* NbWMoS6 (space group #8): PBE+D3(BJ) formation energy from the elements -1.1 eV atom⁻¹
* Pb2CGe (space group #160): DFT (PBEsol) formation energy from the elements 1.0 eV atom⁻¹
* Cs4Ag3AuO4 (space group #42): PBE+D3(BJ) formation energy from the elements -0.9 eV atom⁻¹
* BaPbCaWO6 (space group #82): r2SCAN meta-GGA formation energy from the elements -2.6 eV atom⁻¹
* BaCaAl4Ga4 (space group #65): MACE-MPA-0 (machine-learned potential) formation energy from the elements -0.4 eV atom⁻¹
* gamma-MoC (space group #187): AM05 (remark: doubtful: it includes the strain energy of another functional's geometry) formation energy from the elements -0.2 eV atom⁻¹; vs experiment: formation enthalpy -8.4 kJ/mol, or -0.0435 eV/atom (simple hexagonal, 298 K)
* Pt3PdGe2Si2 (space group #6): SCAN (remark: doubtful: it includes the strain energy of another functional's geometry) formation energy from the elements -0.7 eV atom⁻¹
* γ′-NbCo3: DFT (PBE) (remark: doubtful: it includes the strain energy of another functional's geometry) formation energy from the elements -0.2 eV atom⁻¹; vs experiment: NbCo3 (phase not stated): formation enthalpy -14.1 kcal/mol (298 K)
* Sc2AlInO6 (space group R3): DFT (PBEsol) (remark: doubtful: it includes the strain energy of another functional's geometry) formation energy from the elements -3.0 eV atom⁻¹
* Fe2NiPt5 (space group #139): BLYP (remark: doubtful: it includes the strain energy of another functional's geometry) formation energy from the elements -0.1 eV atom⁻¹
* Tl3AlGa2Se5Te (space group #8): r²SCAN+D3(BJ) formation energy from the elements -0.5 eV atom⁻¹
* Ga2NAs (space group #160): DFT (PBE) (remark: doubtful: it includes the strain energy of another functional's geometry) formation energy from the elements -0.1 eV atom⁻¹
* As2Se3 (space group #12), two-dimensional (2D) nanosheet, 1 ML: PET-OMat-S (machine-learned potential) (remark: doubtful: it includes the strain energy of another functional's geometry) formation energy from the elements -0.1 eV atom⁻¹
* CsRbSnI6 (space group #216): DFT (PBEsol) formation energy from the elements -1.1 eV atom⁻¹
* Si5C3 (space group P-43m): PET-OMat-S (machine-learned potential) formation energy from the elements 0.1 eV atom⁻¹
* Ge5SiN8 (space group #82): revPBE+D3(BJ) (remark: doubtful: it includes the strain energy of another functional's geometry) formation energy from the elements -0.2 eV atom⁻¹
* InGaBi2 (space group #166): PET-MAD-S 1.6 (machine-learned potential) formation energy from the elements 0.1 eV atom⁻¹
* HfSSe (space group #156): PBE+D3(BJ) formation energy from the elements -1.5 eV atom⁻¹
* Bi4Sb4SeS5Te6 (space group #6): PET-OMAD-S+D3(BJ) (machine-learned potential) formation energy from the elements -0.3 eV atom⁻¹
* LuNi2B2C (space group I4/mmm): AM05 (remark: doubtful: it includes the strain energy of another functional's geometry) formation energy from the elements -0.5 eV atom⁻¹
* Sn2Ge5Si (space group #6): r2SCAN meta-GGA (remark: doubtful: it includes the strain energy of another functional's geometry) formation energy from the elements 0.1 eV atom⁻¹
* In4Al3GaP4As4 (space group #1): r²SCAN+D3(BJ) (remark: doubtful: it includes the strain energy of another functional's geometry) formation energy from the elements -0.5 eV atom⁻¹
* FeNbO4 (space group #65): DFT (PBEsol) (remark: not the ground state) formation energy from the elements -2.1 eV atom⁻¹
* TiS (space group P-6m2): DFT (PBEsol) formation energy from the elements -1.7 eV atom⁻¹; vs experiment: TiS (P63/mmc): formation enthalpy -269.8 kJ/mol (thermochemical tables of Kubaschewski et al.)
* Sb2Te3 (space group #166), two-dimensional (2D) nanosheet, 1 ML: r2SCAN meta-GGA (remark: doubtful: it includes the strain energy of another functional's geometry) formation energy from the elements -0.1 eV atom⁻¹
* CaZn2Sb2 (space group #164): DFT (PBEsol) formation energy from the elements -0.4 eV atom⁻¹
* Lu2Si2O7 (space group C2/m): DFT (PBE) formation energy from the elements -3.2 eV atom⁻¹
* Ti3Mo4 (space group C2/m): PET-OMat-S (machine-learned potential) formation energy from the elements -0.1 eV atom⁻¹
* Cs4SnGeI12 (space group #166): DFT-LDA (remark: doubtful: it includes the strain energy of another functional's geometry) formation energy from the elements -1.2 eV atom⁻¹
* BiSb3STe2Se3 (space group Cm): MACE-MPA-0 (machine-learned potential) (remark: doubtful: it includes the strain energy of another functional's geometry) formation energy from the elements -0.2 eV atom⁻¹
* SnCuO2 (space group #99): PBE+D3 (remark: doubtful: it includes the strain energy of another functional's geometry) formation energy from the elements -0.8 eV atom⁻¹
* TiCrCN (space group #160): r2SCAN meta-GGA (remark: not the ground state; doubtful: it includes the strain energy of another functional's geometry) formation energy from the elements -0.9 eV atom⁻¹